DFT results

Within PW91, a (110) film of LiCl (about 7 Å thick, with silver in place of the outermost lithium) is found to have a calculated band gap of 2.03 eV. Within r²SCAN, the (001) surface plane of rock-salt CsI (7.6 Å thick film) is found to have a calculated band gap of 4.71 eV. In the lab, bulk CsI (CsCl type, Pm-3m) shows a band gap of 6.1 eV (mostly low-temperature values). The (100) surface of Al2SeS (Pmn21) (5.6 Å film) was studied in HSE06@PBE, where its calculated band gap equals 1.27 eV. The (010) surface plane of baddeleyite-type NbNO (5.0 Å thick film) was studied in vdW-DF-cx, where its calculated band gap equals 1.01 eV. Experimentally, NbNO (P21/c) has a band gap of 2.1 eV (film).